| formula | symmetry | system | theory | remark | result | observed |
|---|---|---|---|---|---|---|
| AlInO3 | C2/m | - | HSE06@PBE | - | calculated energy gap 3.6 eV | - |
| Mg4SSeTe2 | P3m1 | - | PET-OMat-S (machine-learned potential) | - | volume per atom 29 Å³/atom | - |
| Al5BiSb4 | I-4m2 | - | PET-OMAD-S (machine-learned potential) | - | elastic stiffness coefficient c44 36.38 GPa | - |
| alpha-elemental tin | - | -1.6% uniaxial strain parallel to [001] | SCAN | - | calculated energy gap 0.0 eV | unstrained Sn (α, Fd-3m): band gap 0.0 eV (0 K) |
| PtS4W | P2/m | under 6 GPa | GGA-PBE | - | D(E) averaged from about 0.2 eV below to about 0.2 eV above EF 0.473 states/eV per atom | - |
| AuCuPdSn | F-43m | under 5 GPa | MS2 | - | D(E) averaged from about 0.2 eV below to about 0.2 eV above EF 0.316 states/eV per atom; average band velocity magnitude at EF 10.64 10⁵ m/s | - |
| S2Se2TaW | P3m1 | +1.5% biaxial strain in (0001), no Poisson relaxation | rVV10 | - | total energy per atom referenced to zero strain 6.516 meV atom⁻¹; average of the two in-plane principal stresses (tension taken as positive) 3.248 GPa | - |
| beta-brass (CuZn) | Pm-3m | - | PET-OMAD-S (machine-learned potential) | - | VRH shear modulus G 31.09 GPa; E_Hill 86.01 GPa; elastic stiffness coefficient c11 125.8 GPa; elastic stiffness coefficient c12 120.9 GPa; elastic stiffness coefficient c44 92.28 GPa; Poisson's ratio (Hill) 0.383 | shear modulus 36.9 GPa (298 K, Hill average of single-crystal elastic constants, ultrasonic), C11 129 GPa (298 K, adiabatic), C12 109.7 GPa (bcc, single crystal, ordered), C44 82.4 GPa (single crystal), Poisson's ratio 0.356 (298 K, adiabatic, Hill average of single-crystal elastic constants, ultrasonic); CuZn (bcc): Young's modulus 98.067 GPa (polycrystal) |
| B1 scandium(III) nitride | - | [001]–[110] shear strain: +2.25% | GGA-PBEsol | - | min. optical phonon freq. at Γ (imag. as negative) 298.4 1/cm | - |
| ordered Hg0.5Zn0.5Te | P-4m2 | - | GGA-PBEsol | without LO-TO splitting | highest optical phonon frequency at Γ 174 1/cm | - |
| thortveitite-type dimanganese diphosphate | - | (100) biaxial strain, ε = -1% | HSE | - | total magnetic moment per atom 0.9 μB/atom | - |
| Nb4W3 | R-3m | - | AM05 | - | D(E) averaged from about 0.2 eV below to about 0.2 eV above EF 0.967 states/eV per atom | - |
| AgCo2Cu2 | R-3m | (0001) biaxial strain, ε = -1.2% | GGA-PBE | - | total magnetic moment per atom 0.7 μB/atom | - |
| BiGeSbTe4 | R3m | - | DFT-LDA | - | formation energy per atom -0.1 eV per atom | - |
| ordered SrZr0.5Hf0.5O3 | Amm2 | input structure: Amm2 (No. 38) | GGA-PBEsol | - | volume per atom 14 Å³/atom | - |
| GeHfPt | F-43m | in the TiPtGe lattice | LDA (VWN) | - | calculated energy gap 1.4 eV | - |
| Ge2Hf5Si6W3 | Pmm2 | -2.4% uniaxial strain parallel to [010] | GGA-PBEsol | - | largest Ge–ligand distance in the first coordination shell 3.257 Å; average lateral strain 1.301 % | - |
| wurtzite CdTe | P63mc | -0.5% uniaxial strain along [0001] | bond-order (force field) | - | volume per atom 34 Å³/atom | unstrained CdTe (F-43m): volume 34.01 Å³/atom (diffraction) |
| N5Nb2Ti3 | R-3m | (10-10) biaxial strain, ε = -3.6% | GGA-PBE | - | D(E) averaged from about 0.2 eV below to about 0.2 eV above EF 0.416 states/eV per atom; total energy per atom referenced to zero strain 47.64 meV atom⁻¹; average of the two in-plane principal stresses (tension taken as positive) -21.25 GPa | - |
| SrInGe | Pnma | - | MACE-MPA-0 (machine-learned potential) | - | min. optical phonon freq. at Γ (imag. as negative) 17.78 1/cm | - |
| PtS4Zr | C2/m | - | PET-OMat-S+D3(BJ) (machine-learned potential) | - | min. optical phonon freq. at Γ (imag. as negative) -83.67 1/cm | - |
| Cr2AlNbSe6 | R3 | +1.5% biaxial strain in the (0001) plane, other dimensions held | GGA-PBEsol | - | total magnetic moment per atom 0.4 μB/atom | - |
| HgGa | Aem2 | on the lattice of InGa | revPBE | - | calculated energy gap 0.0 eV | - |
| EuSiZn | Immm | (100) biaxial strain, ε = -0.8% | GGA-PBEsol | - | largest Eu–ligand distance in the first coordination shell 3.150 Å | - |